{"formula": "Si(001) surface", "case": "12.2 Å film, hydrogen-capped", "xc": "HSE06@PBE", "ionization potential [eV]": 5.33}
{"formula": "WC-type MoC(112̄0) surface", "case": "5.8 Å film", "xc": "DFT (r2SCAN)", "DOS within ~0.2 eV of EF [states/eV per atom]": 0.530}
{"formula": "face-centered cubic Ti(110) surface", "case": "10.0 Å film", "xc": "DFT (PBEsol)", "average nearest-neighbor distance [angstrom]": 2.770, "film thickness measured between the outermost atomic centers [angstrom]": 8.343, "minimum nearest-neighbour distance [angstrom]": 2.729}
{"formula": "HfZrTi2O8", "sg": "Pm", "case": "neutral Zr-on-Ti antisite (site 1 of 2), 24-atom cell, from the pure elements", "xc": "DFT (PBEsol)", "E_form [eV]": -0.76}
{"formula": "Ni3GeSi2", "sg": "Pmmn", "xc": "MACE-MPA-0 (machine-learned potential)", "softest optical mode frequency at q = 0 (negative if unstable) [cm⁻¹]": 105.2}
{"formula": "Al₃PAs₂(100) surface", "sg": "I4̄m2", "case": "8.0 Å film", "xc": "HSE06@PBE", "E_vac − E_CBM [eV]": 3.94}
{"formula": "rock-salt KCl", "sg": "Fm-3m", "case": "O substituting for Cl, 1 in 16", "xc": "B3LYP", "calculated energy of the lowest unoccupied state relative to the highest occupied state [eV]": 3.493, "M_tot per cell [μB]": 1, "largest single-site spin moment (m_max) [μB]": 0.738}
{"formula": "AlIn₂Cu₃O₆(100) surface", "sg": "C2/m", "case": "5.1 Å film", "xc": "DFT (PBEsol)", "ionization potential [eV]": 5.52}
{"formula": "AlN(101̄0) surface", "case": "16.2 Å film", "xc": "DFT (PBE)", "calculated Eg [eV]": 2.84, "experimental value": "bulk AlN (2H, P63mc): band gap 6.2 eV (direct)"}
{"formula": "w-BN", "sg": "P63mc", "xc": "DFT (r2SCAN)", "lattice parameter a [angstrom]": 2.544, "length of lattice vector c [angstrom]": 4.208, "calculated density [g/cm3]": 3.495, "average nearest-neighbor distance [angstrom]": 1.561, "average nearest-neighbor distance around B (CN = 4) [angstrom]": 1.565, "experimental value": "a = 2.55, c = 4.213 Å (w-BN, 298 K, X-ray structural analysis), density 3.49 g/cm³ (w-BN, wurtzite-like)"}
{"formula": "GaInSeTe", "sg": "P3m1", "case": "freestanding sheet, 3 layers", "xc": "PBE+D3(BJ)", "remark": "doubtful", "ionization potential [eV]": 4.95}
{"formula": "ThCr2Si2-type Fe₂BaAs₂(101) surface", "case": "7.6 Å film", "xc": "PW91", "remark": "doubtful", "work function Φ [eV]": 3.21, "experimental value": "Fe2BaAs2 (122-type iron arsenide, I4/mmm): work function 1.8 eV ((001) face, photoemission spectroscopy)"}
{"formula": "CuSrBaO₂Br", "sg": "R3m", "case": "K(Ba), 1 in 4", "xc": "DFT-LDA", "largest single-site spin moment (m_max) [μB]": 0.150}
{"formula": "WSeTe", "sg": "Pnnm", "xc": "rev-vdW-DF2", "electron band mass [m_0]": 0.43}
{"formula": "Ge₂STe(010) surface", "sg": "Cm", "case": "10.0 Å film", "xc": "hybrid DFT (HSE06)", "ionization potential [eV]": 4.92}
{"formula": "ZrHfS₄", "sg": "P2/m", "xc": "r²SCAN+rVV10", "calculated Eg (direct) [eV]": 1.180}
{"formula": "GeHfSn₄N₈", "sg": "Pm", "xc": "DFT (PBE)", "remark": "doubtful: the cell and its end members may not have kept one structure", "ΔH_mix relative to GeSn₅N₈ (Pm) and GeHf₅N₈ (Pm) [meV/atom]": 12.91}
{"formula": "Al₂AsP", "sg": "P3m1", "xc": "DFT-LDA", "lattice parameter a [angstrom]": 3.919, "length of lattice vector c [angstrom]": 19.20}
{"formula": "CsMnCl3", "sg": "R3m", "xc": "DFT (PBEsol)", "lattice parameter a [angstrom]": 7.182, "length of lattice vector c [angstrom]": 26.73, "experimental value": "a = 7.29, c = 27.48 Å (CsMnCl3-I, rhombohedral, single crystal, X-ray diffraction)"}
{"formula": "HfO₂(100) surface", "sg": "P4₂/nmc", "case": "9.0 Å film", "xc": "revPBE", "E_vac − E_CBM [eV]": 1.75, "experimental value": "HfO2 (phase not stated): electron affinity 2.5 eV"}
{"formula": "TiZrO₄(001) surface", "sg": "P2/c", "case": "7.7 Å film", "xc": "HSEsol", "E_vac − E_CBM [eV]": 3.32}
{"formula": "In₂PSb", "sg": "R3m", "xc": "SevenNet-0 (machine-learned potential)", "average volume per atom [A^3/atom]": 31.4}
{"formula": "CdGeN₂", "sg": "P3m1", "xc": "PET-OMAD-S (machine-learned potential)", "average volume per atom [A^3/atom]": 13.4}
{"formula": "CuAlSiSe4", "sg": "C2", "case": "Mg substituting for Cu, 1 in 6", "xc": "DFT (PBEsol)", "remark": "doubtful: it includes the strain energy of another functional's geometry", "energy of substitution [eV]": -2.09}
{"formula": "Mg₂SiGeAs₄", "sg": "I4̄", "xc": "DFT (r2SCAN)", "B0 [GPa]": 63}
{"formula": "Ge", "sg": "R-3m", "case": "neutral F interstitial, under +2% of biaxial strain in the (111) plane, 32-atom cell, from the pure elements", "xc": "DFT-LDA", "remark": "doubtful: it includes the strain energy of another functional's geometry", "E_form [eV]": -2.53}
{"formula": "HfSe₂", "sg": "P3̄m1", "case": "Cl(Se), under -0.75% of biaxial strain in the (0001) plane, 1 in 18", "xc": "PBE+D3(BJ)", "energy of substitution [eV]": -0.65}
{"formula": "Cd₂MgO₃(112̄0) surface", "sg": "P3m1", "case": "6.9 Å film", "xc": "MACE-MPA-0 (machine-learned potential)", "surface energy γ [J m-2]": 0.78}
{"formula": "white tin (Sn)", "case": "(110) facet, 6.3 Å film", "xc": "DFT (PBE)", "remark": "doubtful", "DOS within ~0.2 eV of EF [states/eV per atom]": 0.966}
{"formula": "AlPt₂Ti₂As(100) surface", "sg": "Pmn2₁", "case": "5.8 Å film", "xc": "DFT (PBEsol)", "remark": "doubtful: the cells may differ in a second way, such as a distortion that only some of them made, so their differences needn't come from the stated change", "surface energy γ [J m-2]": 1.76}
{"formula": "In₄Ba", "sg": "I4/mmm", "case": "Vac(Ba)×, 25-atom cell", "xc": "DFT (PBEsol)", "mean outward displacement of first-shell atoms from the defect site [angstrom]": -0.020, "maximum host-atom displacement [angstrom]": 0.218}
{"formula": "Zn₂CdMgTe₄", "sg": "Cm", "xc": "DFT (PBE)", "electron band mass [m_0]": 0.09}